Calculated properties

CrB-type ScSi in Cmcm, -1% uniaxial strain along [010] | HISS | mean atomic volume 17.7 Å³/atom
Cd3S2Te in Cmc21 | r²SCAN | mean atomic volume 28.3 Å³/atom
AgBaSb in No. 187 | PET-OMAD-S (machine-learned potential) | mean atomic volume 30.8 Å³/atom; vs measured: AgBaSb (P63/mmc): volume = 30.99 Å³/atom (diffraction)
c-Zr3N4 in I-43d, +1% biaxial strain in the (001) plane | r²SCAN | mean atomic volume 11.3 Å³/atom; vs measured: unstrained Zr3N4 (I-43d): volume = 10.94 Å³/atom (diffraction)
Al₂LuSi₂ in No. 164, -1.6% biaxial strain in the (0001) plane | GGA-PBEsol | mean atomic volume 18.5 Å³/atom
CuHfInMg in No. 44 | PET-MAD-S 1.6 (machine-learned potential) | mean atomic volume 18.6 Å³/atom
Ag₃Mg₄Sc in No. 229 | r²SCAN | mean atomic volume 19.4 Å³/atom
AlGaSe₄Sr in No. 125 | r²SCAN+D3(BJ) | mean atomic volume 26.4 Å³/atom
TiTa2W in Immm | HSE | mean atomic volume 17.2 Å³/atom
Ag2La2ON3 in Pm | r²SCAN | mean atomic volume 15.1 Å³/atom
CoInIrSc in No. 216 | OFR2 | mean atomic volume 15.5 Å³/atom
Al₂As₄Ca₃ in No. 15 | GGA-PBEsol | mean atomic volume 23.6 Å³/atom
K₂Rb₂SSe in No. 31, -0.5% biaxial strain in the (010) plane | PET-OMat-S (machine-learned potential) | mean atomic volume 35.3 Å³/atom
Al₃Cu₃Se₈Si in No. 81 | r²SCAN | mean atomic volume 22.3 Å³/atom
MgLa2HfO6 in R-3 | HSE | mean atomic volume 13.0 Å³/atom
TiAl3-type Pd₃Ta, +1.5% biaxial strain in the (001) plane | TM | mean atomic volume 15.3 Å³/atom; vs measured: unstrained Pd3Ta (I4/mmm): volume = 15.01 Å³/atom (diffraction)
palladium tetrafluoride in No. 43 | GGA-PBEsol | mean atomic volume 12.8 Å³/atom; vs measured: volume = 12.57 Å³/atom (diffraction)
Bi₂Mn₂Sr in No. 164 | HISS (remark: not the ground state) | mean atomic volume 31.5 Å³/atom
Al₃Hf₂W in No. 166, +3% uniaxial strain along [0001] | GGA-PBEsol | mean atomic volume 17.5 Å³/atom
CoNiO₂ in No. 166, +1.2% biaxial strain in the (0001) plane | MACE-MPA-0 (machine-learned potential) | mean atomic volume 10.7 Å³/atom
CaIr₂Si₂Sr in No. 99 | HSE | mean atomic volume 22.1 Å³/atom
As₄Cs₂Mg₃Si in No. 21 | GGA-PBEsol | mean atomic volume 27.6 Å³/atom
As₄IrNiRu₂Sr₂ in No. 21, -1.2% biaxial strain in the (010) plane | HISS | mean atomic volume 19.1 Å³/atom
ordered Mg₀.₅Zn₀.₅Se in No. 115, at 4 GPa | PBEsol+D3(BJ) | mean atomic volume 22.1 Å³/atom
MoN₂Si in No. 156 | GGA-PBEsol | mean atomic volume 10.3 Å³/atom
GeO₅Sr₃ in No. 215 | r²SCAN+D3(BJ) | mean atomic volume 16.5 Å³/atom
AgMgPt₆ in No. 225 | LDA | mean atomic volume 14.9 Å³/atom
ZrTiNi2Cu2In2 in P-4m2 | MACE-MPA-0 (machine-learned potential) | mean atomic volume 15.5 Å³/atom
As₃B₄P in No. 215 | r²SCAN | mean atomic volume 13.2 Å³/atom
spinel ZnGa2O4 in Fd-3m | GFN1-xTB (tight binding) | mean atomic volume 11.7 Å³/atom
ordered In₀.₅Ga₀.₅P in No. 160 | PET-MAD-S 1.6 (machine-learned potential) | mean atomic volume 23.0 Å³/atom
Ag8CuNi in Cmmm, +3% biaxial strain in the (001) plane | HSE | mean atomic volume 16.7 Å³/atom